[PET-MAD-S 1.6 (machine-learned potential)] Cd₂SnSiAs₄ (I4̄2m): mean atomic volume = 26.2 A^3/atom
[PET-OMat-S (machine-learned potential)] Ti₃Pd₄ (I4/mmm): mean atomic volume = 15.8 A^3/atom
[HSE06 hybrid DFT] NaAu₃HfTe₄ (P4̄3m), +3.6% equibiaxial strain in (001): mean atomic volume = 32.3 A^3/atom
[r2SCAN meta-GGA] cubic CaSiO₃ perovskite (Pm3̄m): mean atomic volume = 9.1 A^3/atom; vs lab value: CaSiO3 (P-1): volume = 12.56 Å³/atom (diffraction)
[HSE06 hybrid DFT] orthorhombic TiPd martensite: mean atomic volume = 15.4 A^3/atom; vs lab value: TiPd (Pm-3m): volume = 16.08 Å³/atom (diffraction)
[r2SCAN meta-GGA] Ag₄Hg₅Al (P4/mmm): mean atomic volume = 19.8 A^3/atom
[GGA-PBEsol] Sr2Li2TiSe5 (C2/m): mean atomic volume = 22.9 A^3/atom
[PET-OMat-S (machine-learned potential)] EuHCl (P4/nmm), -0.5% [110] uniaxial strain: mean atomic volume = 18.8 A^3/atom
[GGA-PBEsol] CaMgMo₂N₆ (P1), -2% equibiaxial strain in (010) (remark: doubtful: it relaxed to a cell whose proportions differ from the given one's by over 8%): mean atomic volume = 13.5 A^3/atom
[GGA-PBEsol] RbKTiCl6 (I-4): mean atomic volume = 26.3 A^3/atom
[GGA-PBEsol] Ta2Co2AlAs (Fdd2): mean atomic volume = 15.2 A^3/atom
[SG4] Cs2NiTeO6 (P-3m1), at 4 GPa: mean atomic volume = 16.5 A^3/atom
[r2SCAN meta-GGA] MgTl₂P₂ (P6₃/mmc): mean atomic volume = 24.1 A^3/atom
[r2SCAN meta-GGA] KLiSeO₄ (Imm2), Imm2 configuration: mean atomic volume = 20.5 A^3/atom
[r2SCAN meta-GGA] Li₇Cu (Cmmm): mean atomic volume = 18.2 A^3/atom
[GGA-PBEsol] PtCu₃Al₆ (P3m1), +1.2% equibiaxial strain in (0001): mean atomic volume = 15.2 A^3/atom
[r2SCAN meta-GGA] In6P3AsSb2 (P3m1): mean atomic volume = 29.2 A^3/atom
[SCAN] MnS (I4̄m2): mean atomic volume = 21.0 A^3/atom; vs lab value: MnS (F-43m): volume = 21.95 Å³/atom (diffraction)
[r2SCAN meta-GGA] RbCuAlF₆ (P312): mean atomic volume = 15.4 A^3/atom
[DFT-LDA] LiO (Fm3̄m): mean atomic volume = 7.8 A^3/atom; vs lab value: LiO (P63/mmc): volume = 8.47 Å³/atom (diffraction)
[r2SCAN+D3(BJ)] FeNiSe (P3̄m1): mean atomic volume = 15.6 A^3/atom
[GGA-PBEsol] MgPt5P (P4/mmm): mean atomic volume = 15.0 A^3/atom
[TPSS] hexagonal ZrO, 10 GPa: mean atomic volume = 12.3 A^3/atom; vs lab value: ZrO (Fm-3m) at ambient pressure: volume = 12.33 Å³/atom (diffraction)
[r2SCAN meta-GGA] Zr₂CoPtCu₂In₂ (P4̄m2): mean atomic volume = 16.7 A^3/atom
[BEEF-vdW] Ta₂Se (P4/nmm), -1% equibiaxial strain in (001): mean atomic volume = 19.6 A^3/atom; vs lab value: unstrained Ta2Se (P4/nmm): volume = 18.67 Å³/atom (diffraction)
[MACE-MPA-0 (machine-learned potential)] YSc₂AlC (P4/mmm): mean atomic volume = 19.7 A^3/atom
[PET-OMat-S (machine-learned potential)] Mg₃TeSe₂ (Immm): mean atomic volume = 22.8 A^3/atom
[GGA-PBEsol] PtAu₅ (P6̄2m), -3% [11̄00] uniaxial strain: mean atomic volume = 16.5 A^3/atom
[HSE06+D3] WCl₃Br (C2/m): mean atomic volume = 25.8 A^3/atom
[r2SCAN+D3(BJ)] HfW₂Se₈ (P3̄m1): mean atomic volume = 28.7 A^3/atom
[r2SCAN meta-GGA] Zr₃AlN (Cmcm), +1% [010] uniaxial strain: mean atomic volume = 17.6 A^3/atom
[r2SCAN meta-GGA] BeSnPAs (Cc): mean atomic volume = 21.0 A^3/atom